With SCAN+rVV10, we obtain for Ga$_3$SiCN$_3$ (Pm) a volume per atom of 11.0 Å^3/atom.
With PET-OMat-S (machine-learned potential), we obtain for the potassium thallium tantalum selenide K$_2$TlTaSe$_4$ (I$\bar{4}$2m) (-1.2% isotropic strain within the (001) plane) a volume per atom of 32.8 Å^3/atom.
Calculations on Zn$_6$S$_3$Se$_2$Te (P3m1) (-0.75% isotropic strain within the (0001) plane) with SevenNet-l3i5+D3(BJ) (machine-learned potential) yield a volume per atom of 21.8 Å^3/atom.
With PET-MAD-S 1.6 (machine-learned potential), we obtain for the calcium hafnium zirconium nitride Ca$_3$HfZr$_2$N$_6$ (C2/m) a volume per atom of 13.1 Å^3/atom.
With vdW-DF3-opt1, we obtain for Mg2CdZnTe4 (Pmm2) a volume per atom of 32.3 Å^3/atom.
Calculations on the magnesium zinc oxide Mg$_3$ZnO$_4$ (P$\bar{6}$m2) with DFT-LDA yield a volume per atom of 10.7 Å^3/atom.
Calculations on AgCNS (R3m) with HSE06 hybrid DFT yield a volume per atom of 23.5 Å^3/atom. Experimentally, AgCNS (C2/c) has a volume of 18.00 Å³/atom (293 K, diffraction).
Calculations on the Hf-Ag-Cu compound Hf$_3$AgCu$_2$ (P4/mmm) with r²SCAN+SOC yield a volume per atom of 17.6 Å^3/atom.
Calculations on the gallium aluminum nitride GaAl$_3$N$_4$ (P$\bar{4}$m2) (-2.4% isotropic strain within the (001) plane) with PET-OMAD-S+D3(BJ) (machine-learned potential) yield a volume per atom of 10.3 Å^3/atom.
With SevenNet-l3i5 (machine-learned potential), we obtain for Ba4SbTe2Cl (I4/mmm) a volume per atom of 42.5 Å^3/atom.
With PET-OMat-S (machine-learned potential), we obtain for GaAl3P3Sb (Cm) (-3% uniaxial strain along [010]) a volume per atom of 22.7 Å^3/atom.
With DFT-LDA, we obtain for RuIrAu2 (I-4m2) a volume per atom of 15.0 Å^3/atom.